First-principles data

Calculations on V5Se4 (space group I4/m) (no spin) with r²SCAN yield a volume of 17.0 Å³/atom.
Calculations on LiSrPd<sub>2</sub>As<sub>2</sub> (space group No. 164) with r²SCAN yield a volume of 19.1 Å³/atom.
With r2SCAN+D4, we obtain for AgBiO2 (space group P21/m) a volume of 17.5 Å³/atom.
Calculations on TmBi<sub>2</sub>O<sub>4</sub>I (space group No. 123) with r²SCAN yield a volume of 18.2 Å³/atom. Experimentally, TmBi2O4I (P4/mmm) has a volume of 18.01 Å³/atom (diffraction).
With HSE06+D3, we obtain for Tl<sub>2</sub>CdGeTe<sub>4</sub> (space group No. 121) a volume of 29.6 Å³/atom. Experiment gives it a volume of 31.08 Å³/atom (175 K, diffraction).
Calculations on VFeB (space group No. 62) with r²SCAN yield a volume of 9.6 Å³/atom.
Calculations on Sc31SbO32(O2)16 (space group Cm) with r²SCAN yield a volume of 10.6 Å³/atom.
Calculations on PdZn<sub>15</sub>Sn<sub>16</sub>Sb<sub>32</sub> (space group No. 81) with HSEsol yield a volume of 30.8 Å³/atom.